1. Cu2GeS3 in Fdd2: HSE06 hybrid DFT theoretical least direct gap 1.05 eV, theoretical band gap with spin-orbit coupling 1.04 eV, theoretical least direct gap with spin-orbit coupling 1.04 eV [experiment: Cu2GeS3 (Cc): band gap 1.59 eV (exciton photoluminescence)]